* marcasite-type RuSb2 [Pnnm], +2.4% biaxial strain in the (001) plane, other dimensions held: PW91 (remark: doubtful: the gap is so narrow that the bands may be crossed or inverted) calculated smallest direct gap 0.474 eV [observed: unstrained RuSb2 (orthorhombic marcasite-type, Pnnm): smallest direct gap 0.79 eV (single crystal, along c, infrared reflectivity)]
* Ge2ZrTiO6 [I4mm]: DFT-PBEsol calculated band gap 1.50 eV
* Hf3Si3N8 [R-3m]: PET-OMat-S (machine-learned potential) elastic constant C44 122.7 GPa, Poisson's ratio (Hill average) 0.256, longitudinal speed of sound in a polycrystal 7.196 km/s, transverse speed of sound in a polycrystal 4.120 km/s, elastic Debye temperature 613.3 K
* PbS2Zn [P3m1]: PET-OMat-S (machine-learned potential) lowest optical phonon at the zone centre (negative if imaginary) 31.64 cm⁻¹
* O2Si [Ima2], +1.5% [100] uniaxial strain: HSE06@PBE calculated band gap 7.45 eV [observed: unstrained O2Si (amorphous, fused silica): band gap 9.0 eV (298 K)]
* rock-salt HNa: DFT-PBEsol (remark: without LO-TO splitting) top optical phonon 519 cm⁻¹ [observed: highest zone-centre phonon 500.3 cm⁻¹ (powder, zone-centre TO phonon)]
* ZnWO4 [P2/c], +2% biaxial strain in the (100) plane: DFT-PBE longest distance from W to its first shell of neighbours 2.166 Å, strain normal to the (100) plane -1.760 %
* B4Co3Ni5 [Amm2], -3% biaxial strain parallel to (001), zero out-of-plane strain: DFT-PBE density of states within about 0.4 eV of the Fermi level 0.848 states/eV per atom, spin polarisation near the Fermi level -18.62 %, largest spin moment on one atom 0.670 μB, energy relative to the unstrained cell 32.44 meV/atom, mean in-plane stress, positive in tension -20.82 GPa
* rock-salt AsIn [Fm-3m]: DFT-r2SCAN density of states within about 0.2 eV of the Fermi level 0.539 states/eV per atom, mean Fermi velocity 7.938 10⁵ m/s, shear modulus (Hill average) 32.59 GPa, Young's modulus (Hill average) 85.06 GPa, elastic constant C11 150.0 GPa, elastic constant C12 34.01 GPa [observed: AsIn (F-43m): shear modulus 28 GPa, Young's modulus 74 GPa]
* Li2MoO6Sn [R-3]: PET-OMAD-S (machine-learned potential) lowest optical phonon at the zone centre (negative if imaginary) 145.9 cm⁻¹
* N3Sc2Y [C2/m]: DFT-PBE (remark: doubtful: the gap is so narrow that the bands may be crossed or inverted) calculated smallest direct gap 0.575 eV
* Ta3WS8 [Imm2]: DFT (LDA) energy of formation -1.35 eV per atom